- tetragonal Ag₃Cu in I4/mmm: PBEsol DOS near EF (about ±0.2 eV) 0.278 states/eV per atom, average band velocity magnitude at EF 12.53 10⁵ m/s
- r-boron nitride in R3m: HSE06 calculated energy band gap 5.39 eV; vs experiment: optical gap = 5.95 eV (3-layer polytype, 8 K, micro-photoluminescence)
- cubic Zr₃GeO₈ in P4̄3m: AK13 average electronic part of the relative permittivity 4.864, zero-frequency electronic refractive index (directional average) 2.205, linear birefringence (e-ray index minus o-ray index) 0.000
- orthorhombic HfPtNiZn in Imm2: r²SCAN+rVV10 volume per atom 14.9 A^3/atom
- tetragonal CrRu₂ in I4/mmm: HSE06 volume per atom 12.7 A^3/atom
- TiCoGe2Si2 in R3m: PBEsol DOS near EF (about ±0.2 eV) 0.354 states/eV per atom, Voigt–Reuss–Hill shear modulus 68.31 GPa, Hill Young's modulus EH 175.3 GPa, elastic stiffness c11 195.8 GPa, elastic stiffness c12 113.6 GPa, elastic stiffness c13 79.16 GPa
- tetragonal AgCd₂InS₄ in I4̄2m, -4.5% biaxial strain in the (001) plane, other dimensions held: LDA total energy per atom referenced to zero strain 46.60 meV per atom, mean in-plane normal stress in the tension-positive convention -7.679 GPa
- orthorhombic Na₂VI₃F in Immm: HSEsol calculated energy band gap 2.35 eV